We ran DFT-PBEsol on RuOS in Pmn21 (remark: without LO-TO splitting) and found that its top zone-centre optical mode is 581 cm^-1. We ran DFT-r2SCAN on a sheet of WVS4 (remark: without LO-TO splitting) and found that its top zone-centre optical mode is 426 cm^-1. When a freestanding sheet of Mg$_2$PBr is calculated with LAK (remark: without LO-TO splitting), the top zone-centre optical mode is 448 cm^-1. When Mn2FeNi5 in Pmmm is calculated with MEAM (force field) (remark: without LO-TO splitting), the top zone-centre optical mode is 306 cm^-1. When rutile (TiO$_2$) is calculated with DFT-PBEsol (remark: without LO-TO splitting), the top zone-centre optical mode is 795 cm^-1. Experimentally, TiO2 (P42/mnm) has a highest zone-centre phonon of 828 cm⁻¹ (300 K, polarised Raman). We ran DFT-PBEsol on TlF in Fm-3m (remark: without LO-TO splitting) and found that its top zone-centre optical mode is 61 cm^-1. We ran DFT-PBEsol on chalcopyrite NaPN$_2$ (biaxial ε$_∥$ = -1.6%, (001) plane) (remark: without LO-TO splitting) and found that its top zone-centre optical mode is 1100 cm^-1. We ran AM05 on rocksalt HfC in Fm$\bar{3}$m, no. 225 (remark: without LO-TO splitting) and found that its top zone-centre optical mode is 455 cm^-1. When rhombohedral AgAlO$_2$ in R$\bar{3}$m, no. 166 is calculated with DFT (LDA) (remark: without LO-TO splitting), the top zone-centre optical mode is 622 cm^-1. When AgAlO2 (R-3m) is measured, the highest zone-centre phonon is 711 cm⁻¹ (3-layer polytype, powder, Raman). When MgGeN2 in P3m1 is calculated with MACE-MPA-0 (machine-learned potential) (remark: without LO-TO splitting), the top zone-centre optical mode is 786 cm^-1. We ran SevenNet-l3i5+D3(BJ) (machine-learned potential) on BaAl2SnO6 in R32 (remark: without LO-TO splitting) and found that its top zone-centre optical mode is 771 cm^-1. We ran DFT-PBEsol on HfZrSi2O8 in I-4m2 (at 6 GPa) (remark: without LO-TO splitting) and found that its top zone-centre optical mode is 1035 cm^-1. Experiment gives HfZrSi2O8 (alloy, I41/amd) at ambient pressure a highest zone-centre phonon of 1014 cm⁻¹ (Raman spectroscopy). When SnZrO3 in R3m (-1% biaxial strain in the (0001) plane) is calculated with PBE+D3(BJ)-ATM (remark: without LO-TO splitting), the top zone-centre optical mode is 592 cm^-1. When cubic perovskite CsCaCl3 in Pm-3m (+3% biaxial strain in the (110) plane) is calculated with DFT (LDA) (remark: without LO-TO splitting), the top zone-centre optical mode is 299 cm^-1. We ran DFT-PBEsol on cubic Mg$_3$Ag$_2$Te$_4$ in P$\bar{4}$3m, no. 215 (remark: without LO-TO splitting) and found that its top zone-centre optical mode is 256 cm^-1. We ran PET-OMat-S (machine-learned potential) on orthorhombic Fe$_2$PtPdNi$_4$ in Pmmm, no. 47 (remark: without LO-TO splitting) and found that its top zone-centre optical mode is 245 cm^-1. We ran optB88-vdW on AuCu3-type YSn$_3$ in Pm$\bar{3}$m, no. 221 (uniaxial [111] strain of -1.2%) (remark: without LO-TO splitting) and found that its top zone-centre optical mode is 137 cm^-1. We ran SevenNet-l3i5 (machine-learned potential) on orthorhombic CsO in Immm, no. 71 (remark: without LO-TO splitting) and found that its top zone-centre optical mode is 792 cm^-1. Experimentally, CsO (Immm) has a highest zone-centre phonon of 742.5 cm⁻¹ (powder, Raman). We ran SevenNet-0 (machine-learned potential) on Sr2HfNbO6 in P4/mmm (remark: without LO-TO splitting) and found that its top zone-centre optical mode is 679 cm^-1. When BaB6 in Pm-3m (+3% biaxial strain in the (111) plane, other dimensions held) is calculated with PET-OMat-S (machine-learned potential) (remark: without LO-TO splitting), the top zone-centre optical mode is 992 cm^-1. We ran rVV10 on SnPbSeTe in R3m (remark: without LO-TO splitting) and found that its top zone-centre optical mode is 120 cm^-1. When SnZnO2 in P4/nmm is calculated with rev-vdW-DF2 (remark: without LO-TO splitting), the top zone-centre optical mode is 561 cm^-1. We ran DFT-PBE on cubic CeNi$_4$Cd in F$\bar{4}$3m, no. 216 (+1.5% strain along the [001] axis, no transverse cell relaxation) (remark: without LO-TO splitting) and found that its top zone-centre optical mode is 272 cm^-1. We ran MACE-MPA-0+D3(BJ) (machine-learned potential) on orthorhombic Ga$_2$AlBN$_4$ in Pmm2, no. 25 (remark: without LO-TO splitting) and found that its top zone-centre optical mode is 1050 cm^-1. When hexagonal Li$_2$ZrMoO$_4$ in P$\bar{6}$m2, no. 187 is calculated with SevenNet-l3i5 (machine-learned potential) (remark: without LO-TO splitting), the top zone-centre optical mode is 652 cm^-1. We ran PBE+D3(BJ) on trigonal ordered Ga$_{0.5}$Al$_{0.5}$N in P3m1, no. 156 (remark: without LO-TO splitting) and found that its top zone-centre optical mode is 704 cm^-1. We ran MACE-MPA-0 (machine-learned potential) on rhombohedral Mg$_2$AsI in R3m, no. 160 (uniaxial [11$\bar{2}$0] strain of +1.5%) (remark: without LO-TO splitting) and found that its top zone-centre optical mode is 323 cm^-1. We ran DFT (LDA) on tetragonal PbTiO$_3$ in P4mm, no. 99 (biaxial ε$_∥$ = +1.2%, (001) plane) (remark: without LO-TO splitting) and found that its top zone-centre optical mode is 597 cm^-1. In experiments on unstrained PbTiO3 (tetragonal perovskite, P4mm), the highest zone-centre phonon is 626.8 cm⁻¹ (ceramic, 300 K, unpolarised Raman). We ran DFT-PBE on trigonal ordered In$_{0.5}$Al$_{0.5}$N in P3m1, no. 156 (biaxial ε$_∥$ = +1%, (0001) plane) (remark: without LO-TO splitting) and found that its top zone-centre optical mode is 680 cm^-1. When monoclinic WTa$_7$ in P2/m, no. 10 is calculated with EAM (force field) (remark: without LO-TO splitting), the top zone-centre optical mode is 177 cm^-1. We ran DFT-PBEsol on tetragonal RbLiMgF$_4$ in P4/mmm, no. 123 (remark: without LO-TO splitting) and found that its top zone-centre optical mode is 560 cm^-1. When tetragonal InBi in P4/nmm, no. 129 (+2.4% strain along the [001] axis, no transverse cell relaxation) is calculated with PET-OMat-S (machine-learned potential) (remark: without LO-TO splitting), the top zone-centre optical mode is 126 cm^-1.